FeIr$_{3}$ [P4/mmm, No. 123] / vdW-DF-C09 / D(E) averaged from about 0.4 eV below to about 0.4 eV above E$_{F}$ 1.079 states/eV per atom / largest atomic spin magnetic moment 2.234 Bohr magnetons
BaSrPb4Te6 [C2/m] / r2SCAN / hole conductivity effective mass (directional harmonic mean) 0.220 m0 / Γ-point frequency of the computational cell's topmost phonon branch 142.8 cm⁻¹ / mixing enthalpy with respect to Immm SrPb$_{2}$Te$_{3}$ and Immm BaPb$_{2}$Te$_{3}$ -0.367 meV per atom
CsClF$_{6}$ [R$\bar{3}$m, No. 166], uniaxial [11$\bar{2}$0] strain of +2% / LDA / volume per atom 15.7 Å³ per atom
ZnPt$_{2}$Si$_{2}$ [C2/m, No. 12] / rev-vdW-DF2 / enthalpy of formation -0.44 eV per atom
YTi$_{2}$TaO$_{8}$ [I$\bar{4}$m2, No. 119] / r2SCAN / theoretical density 5.512 g/cc / mean NN distance 1.860 Å / lattice parameter along the a axis 6.858 Å / unit-cell parameter c 6.323 Å / mean distance between the titanium site and the 4 closest atoms 1.804 Å
AuZn [P213] / PBEsol / electron-phonon coupling constant λ 0.416 / electron mean free path at 300 K 10.27 nm
Ga$_{5}$Al$_{3}$N$_{7}$P [P3m1, No. 156] / PBEsol / calculated energy gap 0.00 eV
CaYRh2 [Cmmm] / HSE06 / calculated energy gap 0.00 eV
BaLuIn$_{2}$ [P4/mmm, No. 123] / PBEsol / K$_{0}$ 43 GPa
BaRh$_{2}$Sb [R$\bar{3}$m, No. 166] / r2SCAN+rVV10 / volume per atom 24.3 Å³ per atom
HfSH$_{2}$ [I4mm, No. 107], in the HfSeH$_{2}$ lattice / HSE06 / calculated minimum direct band gap 1.651 eV
Ca$_{2}$Se$_{3}$ [I4$_{1}$md, No. 109] / r2SCAN / enthalpy of formation -1.67 eV per atom
SrZnO$_{2}$ [P3$_{1}$21, No. 152] / r2SCAN+D3(BJ) / enthalpy of formation -2.33 eV per atom
Co2FeAl [Fm-3m] / HISS / volume per atom 12.1 Å³ per atom
Mg2SnS3O [Cm], +1.8% shear strain between [001] and [010] / r2SCAN / E$_{strain}$ 0.443 meV per atom / tangential stress 0.368 GPa
GaAlBP$_{3}$ [P3m1, No. 156], biaxially strained by +1.5% in the (0001) plane, cell otherwise fixed / AM05 / E$_{strain}$ 5.170 meV per atom / mean in-plane normal stress in the tension-positive convention 3.147 GPa
InHOS [P2$_{1}$/m, No. 11] / PBEsol / mean high-frequency relative permittivity 4.930 / n$_{∞}$ (orientational average) 2.220
ordered In$_{0.75}$Al$_{0.25}$As$_{0.25}$Sb$_{0.75}$ [P3m1, No. 156], in the Ga$_{3}$AlAsSb$_{3}$ lattice / mBEEF / D(E) averaged from about 0.2 eV below to about 0.2 eV above E$_{F}$ 0.018 states/eV per atom
Ca$_{3}$Al$_{2}$As$_{4}$ [C2/c, No. 15], (010) biaxial strain, ε = +2.4% / PET-MAD-S 1.6 (machine-learned potential) (remark: without LO-TO splitting) / highest-frequency Γ mode without LO–TO splitting 357 cm⁻¹
Mg$_{4}$CuGa [I422, No. 97], (100) biaxial strain, ε = +1.5% / PET-MAD-S 1.6 (machine-learned potential) / softest optical mode frequency at q = 0 (negative if unstable) 114.1 cm⁻¹
MnVCo$_{6}$Si$_{4}$ [C2/m, No. 12] / PBEsol / net magnetization 0.78 μB/atom
Ag$_{2}$LaAs$_{2}$ [P$\bar{3}$m1, No. 164] / PBEsol / K$_{0}$ 81 GPa
Nb$_{3}$B$_{4}$ [Immm, No. 71], (100) biaxial strain, ε = -2.4% / MACE-MPA-0 (machine-learned potential) / volume per atom 10.3 Å³ per atom [measured: unstrained Nb3B4 (Immm): volume 10.97 Å³/atom (diffraction)]
Sr2YAgSe4 [P2/m] / PBEsol / hole conductivity effective mass (directional harmonic mean) 0.452 m0 / G$_{VRH}$ 25.25 GPa / Young's modulus (Voigt–Reuss–Hill average) 65.81 GPa / Γ-point frequency of the computational cell's topmost phonon branch 194.9 cm⁻¹ / Poisson's ratio (Voigt–Reuss–Hill average) 0.303 / speed of sound (longitudinal, polycrystalline) 4.052 km/s
LiCuHgSiS4 [I-4] / PBEsol / enthalpy of formation -0.67 eV per atom
AuGaTe$_{2}$ [I$\bar{4}$2d, No. 122] / PBEsol / volume per atom 29.5 Å³ per atom
BeHgS2 [Cm] / PBEsol / v$_{t}$ (polycrystal) 2.326 km/s / θ$_{D}$ from elastic constants 290.9 K
Cs$_{3}$Au$_{2}$I [Immm, No. 71], uniaxial [001] strain of -3% / r2SCAN+SOC / volume per atom 51.4 Å³ per atom
Sc$_{2}$InN$_{3}$ [Immm, No. 71], uniaxial [100] strain of +1% / HSE06 / calculated minimum direct band gap 2.883 eV
CsNa$_{2}$Bi [Pmmn, No. 59], uniaxial [010] strain of -0.5% / HSE12s / calculated energy gap 0.41 eV
SbSeO [I4/mmm, No. 139] / LDA / calculated energy gap 0.00 eV
NaBaScWO$_{6}$ [F$\bar{4}$3m, No. 216] / MS1 / volume per atom 13.3 Å³ per atom